Simulation summary

When diamond-cubic Ge (space group Fd-3m) is calculated with vdW-DF2 (remark: without LO-TO splitting), the maximum zone-center phonon frequency (no LO-TO splitting) is 231 cm-1. Experimentally, Ge (Fd-3m) has a highest zone-centre phonon of 300.5 cm⁻¹ (diamond cubic, 300 K, micro-Raman spectroscopy).
When ordered Al0.5In0.5N (space group R-3m, no. 166) (+0.75% uniaxial strain along [0001]) is calculated with LDA (remark: without LO-TO splitting), the maximum zone-center phonon frequency (no LO-TO splitting) is 617 cm-1.
When K1 Mg1 Sb1 (space group P4/nmm, no. 129) (-3% biaxial strain in the (001) plane) is calculated with LDA (remark: without LO-TO splitting), the maximum zone-center phonon frequency (no LO-TO splitting) is 285 cm-1.
When PtNi3GeSi3 (space group Pm) is calculated with PET-OMat-S (machine-learned potential) (remark: without LO-TO splitting), the maximum zone-center phonon frequency (no LO-TO splitting) is 406 cm-1.
When Cd1 N2 Sn1 (space group R3m, no. 160) is calculated with PET-OMAD-S (machine-learned potential) (remark: without LO-TO splitting), the maximum zone-center phonon frequency (no LO-TO splitting) is 648 cm-1.
When Co4 Ta1 W1 (space group F-43m, no. 216) is calculated with PET-OMat-S (machine-learned potential) (remark: without LO-TO splitting), the maximum zone-center phonon frequency (no LO-TO splitting) is 376 cm-1.
When zinc-blende Si0.5Ge0.5 (+2.4% biaxial strain in the (110) plane) is calculated with Tersoff (force field) (remark: without LO-TO splitting), the maximum zone-center phonon frequency (no LO-TO splitting) is 437 cm-1. Measurements on Si0.5Ge0.5 (diamond-type random alloy, Fd-3m) find a highest zone-centre phonon of 490 cm⁻¹ (film, 300 K, Raman scattering).
We ran SevenNet-l3i5 (machine-learned potential) on Al2CO (space group R3m) (remark: without LO-TO splitting) and found that its maximum zone-center phonon frequency (no LO-TO splitting) is 772 cm-1.
When a sheet of Se2 Sn1 is calculated with PET-MAD-S 1.6 (machine-learned potential) (remark: without LO-TO splitting), the maximum zone-center phonon frequency (no LO-TO splitting) is 264 cm-1.
When Sr2GaVO6 (space group Fm-3m) is calculated with PBEsol (remark: without LO-TO splitting), the maximum zone-center phonon frequency (no LO-TO splitting) is 806 cm-1.
When PtNi3Si8 (space group R-3m) is calculated with MACE-MPA-0 (machine-learned potential) (remark: without LO-TO splitting), the maximum zone-center phonon frequency (no LO-TO splitting) is 333 cm-1.
We ran MACE-MPA-0 (machine-learned potential) on cubic CaNbO3 (remark: without LO-TO splitting) and found that its maximum zone-center phonon frequency (no LO-TO splitting) is 586 cm-1.
We ran SevenNet-l3i5 (machine-learned potential) on Sr2MgB2S6 (space group C2/m) (remark: without LO-TO splitting) and found that its maximum zone-center phonon frequency (no LO-TO splitting) is 865 cm-1.
When beta-brass (CuZn) (space group Pm-3m, no. 221) is calculated with PBEsol (remark: without LO-TO splitting), the maximum zone-center phonon frequency (no LO-TO splitting) is 214 cm-1.
We ran PET-OMat-S (machine-learned potential) on La2BiTiO6 (space group Fm-3m) (remark: without LO-TO splitting) and found that its maximum zone-center phonon frequency (no LO-TO splitting) is 742 cm-1.
When SnGe3Se4 (space group Cmmm) is calculated with SevenNet-0 (machine-learned potential) (remark: without LO-TO splitting), the maximum zone-center phonon frequency (no LO-TO splitting) is 150 cm-1.
When HfSiO4 (space group Cmmm) (-3% biaxial strain in the (001) plane) is calculated with PET-OMAD-S (machine-learned potential) (remark: without LO-TO splitting), the maximum zone-center phonon frequency (no LO-TO splitting) is 915 cm-1. In the lab, unstrained HfSiO4 (I41/amd) shows a highest zone-centre phonon of 1018 cm⁻¹ (Raman spectroscopy).
When α-SnO (-2.25% biaxial strain in the (001) plane) is calculated with LDA (remark: without LO-TO splitting), the maximum zone-center phonon frequency (no LO-TO splitting) is 512 cm-1.
We ran PBE on rock-salt CaO (space group Fm-3m) (remark: without LO-TO splitting) and found that its maximum zone-center phonon frequency (no LO-TO splitting) is 272 cm-1. As measured, it has a highest zone-centre phonon of 295 cm⁻¹ (infrared dielectric response).
We ran SevenNet-l3i5 (machine-learned potential) on B1 Ga2 Ni3 Ti3 (space group Amm2, no. 38) (remark: doubtful: it relaxed to a cell whose proportions differ from the given one's by over 8%; without LO-TO splitting) and found that its maximum zone-center phonon frequency (no LO-TO splitting) is 541 cm-1.
We ran PBE on half-Heusler TiNiGe (space group F-43m) (remark: without LO-TO splitting) and found that its maximum zone-center phonon frequency (no LO-TO splitting) is 274 cm-1.
When O2 Ti1 (space group Pca21, no. 29) (on the lattice of ZrO2) is calculated with PBE (remark: without LO-TO splitting), the maximum zone-center phonon frequency (no LO-TO splitting) is 727 cm-1. Experiment gives unstrained O2 Ti1 (rutile, P42/mnm) a highest zone-centre phonon of 826 cm⁻¹ (B2g, highest Raman-active mode).
We ran MACE-MPA-0 (machine-learned potential) on Cu2MgHfS4 (space group P-3m1) (remark: without LO-TO splitting) and found that its maximum zone-center phonon frequency (no LO-TO splitting) is 459 cm-1.
We ran PBEsol on TiMoN2 (space group P-3m1) (remark: without LO-TO splitting) and found that its maximum zone-center phonon frequency (no LO-TO splitting) is 622 cm-1.
When HfO2 (space group P42/nmc) (-1% uniaxial strain along [001]) is calculated with PBEsol (remark: doubtful; without LO-TO splitting), the maximum zone-center phonon frequency (no LO-TO splitting) is 672 cm-1. Experiment gives unstrained HfO2 (monoclinic, P21/c) a highest zone-centre phonon of 774 cm⁻¹ (highest Raman-active mode, Raman spectroscopy).
When wurtzite BP (-0.5% biaxial strain in the (0001) plane) is calculated with GFN1-xTB (tight binding) (remark: without LO-TO splitting), the maximum zone-center phonon frequency (no LO-TO splitting) is 798 cm-1. Experiment gives unstrained BP (zinc blende, F-43m) a highest zone-centre phonon of 794 cm⁻¹ (300 K, Raman scattering).
When SnSi5 (space group P3m1) is calculated with r2SCAN (remark: without LO-TO splitting), the maximum zone-center phonon frequency (no LO-TO splitting) is 494 cm-1.
We ran PET-OMAD-S+D3(BJ) (machine-learned potential) on As1 Ga6 P4 Sb1 (space group Cm, no. 8) (on the lattice of In6P4SbAs) (remark: without LO-TO splitting) and found that its maximum zone-center phonon frequency (no LO-TO splitting) is 282 cm-1.
When HfGeN2 (space group P4/mmm) is calculated with MACE-MPA-0 (machine-learned potential) (remark: without LO-TO splitting), the maximum zone-center phonon frequency (no LO-TO splitting) is 296 cm-1.
We ran SevenNet-0 (machine-learned potential) on ordered W0.75Mo0.25O3 (space group P4/mmm, no. 123) (remark: without LO-TO splitting) and found that its maximum zone-center phonon frequency (no LO-TO splitting) is 953 cm-1.
We ran LDA on tetragonal SrTiO3 (space group I4/mcm) (-3% biaxial strain in the (001) plane, other dimensions held) (remark: without LO-TO splitting) and found that its maximum zone-center phonon frequency (no LO-TO splitting) is 920 cm-1. Measurements on unstrained SrTiO3 (cubic perovskite, Pm-3m) find a highest zone-centre phonon of 546.1 cm⁻¹ (single crystal, 300 K, FTIR reflectivity).
When LiAg3O2 (space group R-3m) is calculated with PBE (remark: without LO-TO splitting), the maximum zone-center phonon frequency (no LO-TO splitting) is 749 cm-1.